* MnZn3 (P6_3/mmc), uniaxially strained by +2% along [1-100]: PBEsol unit cell dimension a 5.425 Å, lattice constant c 4.249 Å, calculated density 7.809 g/cm³, ⟨d_NN⟩ 2.617 Å, minimum distance from Mn to its nearest neighbors 2.616 Å, distance from Mn to its farthest first-shell neighbor 2.725 Å [measured: unstrained MnZn3 (ε', Ni3Sn type, P63/mmc): a = 2.75 Å (hcp subcell, metastable quenched phase)]
* Pt2GaSb (Pmn21), -1.2% biaxial strain in the (001) plane: PBEsol distance from Sb to its farthest first-shell neighbor 2.786 Å, out-of-plane strain ε_⊥ for the (001) orientation 1.580 %
* ordered Hf0.5Ti0.5O2 (I4_1/a): LDA volume per atom 10 Å3/atom
* Cs2Al2SO3 (R-3m): PBE electron effective mass m* 0.34 m_0
* ZrPd4AuZn2 (R-3m), at 10 GPa: PBEsol calculated energy gap 0.0 eV
* Pd3Fe (Pm-3m), in the Ni3Fe lattice: r²SCAN+rVV10 magnetic moment 1.1 μB/atom [measured: unstrained Pd3Fe (Cu3Au type, Pm-3m): saturation moment per atom = 1.1 μB (atomically ordered, low temperature)]
* LiCoGaF6 (P321): PBE+U volume per atom 11 Å3/atom
* GeSi5 (C2/m), in the SnSi5 lattice: PBEsol calculated energy gap 0.5 eV
* ZrPd5 (F-43m): PET-OMat-S (machine-learned potential) ΔE_f -0.4 eV per atom
* Cd2Cr4O9F2 (C2/m): PBE+U ΔE_f -1.9 eV per atom
* Nb4Se3 (R-3m), in the Bi4Se3 lattice: rev-vdW-DF2 DOS within ~0.2 eV of E_F 0.526 states/eV per atom
* FePt2Ni (P-6m2): EAM (force field) compression modulus 213 GPa
* ordered ZnGe0.5Si0.5N2 (Pc): mBJ direction-averaged hole mass m_h (harmonic mean) 0.901 m_0
* TaSi2 (P6_222), in the TaGe2 lattice: PBEsol DOS within ~0.2 eV of E_F 0.388 states/eV per atom
* TiSi2C3 (I-4m2), ε_biax = -2% in the (001) plane: PBE (remark: without LO-TO splitting) top zone-centre optical mode 837 cm^-1
* TiCd (P4/nmm): r²SCAN volume per atom 19 Å3/atom [measured: volume = 18.88 Å³/atom (diffraction)]
* zinc-blende CdSe (F-43m): r²SCAN volume per atom 29 Å3/atom [measured: CdSe (P63mc): volume = 28.05 Å³/atom (diffraction)]
* ZnHfO3 (R3c): PBE electron effective mass m* 0.40 m_0
* Zr2S3Se, sheet, +0.8% biaxial strain in its plane: HSE06 EA 5.5 eV
* Zr4GeAs7 (Pm), in the Zr4GeSb7 lattice: LDA DOS within ~0.4 eV of E_F 0.336 states/eV per atom
* ordered Sn0.2Ge0.8Se0.2Te0.8 (Cm), ε_biax = -1% in the (010) plane: PET-OMAD-S (machine-learned potential) volume per atom 26 Å3/atom
* LaLuSc2O6 (P-3m1), ε_biax = +0.5% in the (0001) plane: PBE electron effective mass m* 0.98 m_0
* YTiO3 (R3c): SevenNet-l3i5 (machine-learned potential) volume per atom 12 Å3/atom [measured: YTiO3 (Pnma): volume = 11.55 Å³/atom (293 K, diffraction)]
* ordered GaP0.5As0.5 (P3m1), ε_biax = -2% in the (10-10) plane: GFN1-xTB (tight binding) volume per atom 23 Å3/atom
* ordered GaSe0.25S0.75 (P3m1), ε_biax = +1.5% in the (0001) plane: PBE0@PBE calculated energy gap 2.5 eV
* CoPd (P3m1), ε = +1.5% along [1-100], all other strain components zero: PBEsol ⟨d_NN⟩ 2.544 Å, minimum distance from Pd to its nearest neighbors 2.580 Å, distance from Pd to its farthest first-shell neighbor 2.826 Å
* Ta2Mo2Co11Ni (Amm2): PBEsol volume per atom 11 Å3/atom
* ordered Ba0.5Sr0.5ZrO3 (R3m): rSCAN calculated energy gap 3.8 eV
* ordered GaP0.25As0.5Sb0.25 (Amm2): PET-OMat-S (machine-learned potential) Voigt–Reuss–Hill shear modulus 35.92 GPa, aggregate Young's modulus Y (VRH) 89.01 GPa
* sarcopside-type Fe3P2O8: PBE+U magnetic moment 0.0 μB/atom
* Li2BeSiO4 (Pc), +1.5% uniaxial strain along [010]: PBEsol calculated energy gap 5.9 eV
* PdAu2InSn (P3m1): LDA (VWN) DOS within ~0.2 eV of E_F 0.327 states/eV per atom